rhombohedral BiSbSeTe2 (#160); PET-OMat-S+D3(BJ) (machine-learned potential); elastic constant C44: 31.34 GPa; Poisson's ratio (Hill average): 0.284
zinc-blende GaP (F-43m), (110) surface, 5.8 Å film; DFT-LDA; ionization energy: 5.51 eV; vs observed: ionisation energy 6.01 eV ((110) face)
monoclinic Mo4S3Te5 (#6), neutral native molybdenum interstitial (Mo_i), 24-atom cell, μi = μi(pure element); DFT-LDA (remark: doubtful: it includes the strain energy of another functional's geometry); defect formation energy: 3.36 eV
monoclinic GaB5Sb3As3 (#8); MACE-MPA-0 (machine-learned potential); bulk modulus: 102 GPa
2H delafossite silver aluminate(11-20), thickness t = 7.2 Å; DFT (PBEsol); mean distance to the nearest neighbour: 1.890 Å; distance between the film's outermost nuclei: 5.886 Å; shortest distance between two atoms: 1.770 Å
orthorhombic Sn2GeSi5 (#35), neutral tin vacancy (V_Sn), 32-atom cell, μi = μi(pure element); DFT (PBEsol); defect formation energy: 2.19 eV
Al6Sb5As (Pm), Ge substituting for Sb (site 2 of 5), 1 in 10; PET-OMat-S (machine-learned potential); substitution energy: 0.60 eV
orthorhombic boron nitride (#42), isolated sheet, layer number N = 1; PBE0@PBE; electron affinity: 0.69 eV; vs observed: BN (cubic, F-43m): electron affinity -0.3 eV
rhombohedral Cu2SeBr (#160); rSCAN; density of states within about 0.2 eV of the Fermi level: 0.506 states/eV per atom; mean Fermi velocity: 3.941 10⁵ m/s
rhombohedral AuAlTe2(11-20) (#160), thickness t = 4.5 Å; vdW-DF-cx; electron affinity: 3.34 eV
thortveitite-type cadmium pyroarsenate(110) (#12), thickness t = 11.1 Å; HSE06@PBE; ionization energy: 8.61 eV
hexagonal tantalum digermanide(0001) (#180), thickness t = 13.5 Å; rev-vdW-DF2; work function: 4.58 eV
Pb3Se2Te (C2/c), (010) surface, 19.8 Å film; rev-vdW-DF2; ionization energy: 4.85 eV
rocksalt potassium chloride(001) (#225), thickness t = 9.3 Å; PBE+D3(BJ); ionization energy: 6.21 eV; vs observed: KCl (Fm-3m): ionisation energy 8.72 eV (photoelectric threshold)
orthorhombic MnAlO2Cl2 (#25); rVV10; lattice constant a: 3.271 Å; lattice constant b: 3.707 Å; lattice constant c: 7.800 Å; density: 3.244 g/cm³; mean distance to the nearest neighbour: 2.060 Å; mean distance from Mn to its 4 nearest neighbours: 2.017 Å
trigonal Ga2AlSbAs2(11-20) (#156), thickness t = 4.1 Å; DFT (PBEsol); electron affinity: 3.75 eV
t-lanthanum niobate, niobium-site titanium (Ti_Nb), on 1 of 4 sublattice sites; DFT (PBE) (remark: doubtful); substitution energy: 1.81 eV
monoclinic PdNiSi2(001) (#11), thickness t = 17.5 Å; DFT (PBE); density of states within about 0.2 eV of the Fermi level: 0.381 states/eV per atom
triclinic In6Ga6As2PSb9 (#1); PET-MAD-S 1.6+D3(BJ) (machine-learned potential); volume: 29.5 Å³/atom
W3Ge2Si4 (C2/m); DFT (PBE); energy of formation: -0.18 eV/atom
TaNi3 (Pmmn), (100) surface, 8.4 Å film; vdW-DF-cx; density of states within about 0.2 eV of the Fermi level: 0.663 states/eV per atom
tetragonal In2GaP3(100) (#119), thickness t = 4.1 Å; DFT (PBE); surface energy: 0.48 J/m2
B1 barium selenide(001), thickness t = 13.1 Å; HSE06+D3(BJ); ionization energy: 4.79 eV; vs observed: BaSe (cubic, Fm-3m): ionisation energy 4.7 eV (298 K, photoelectric threshold)
orthorhombic GaAl4Sb5(100) (#44), thickness t = 4.3 Å; PBE+D3(BJ); ionization energy: 4.92 eV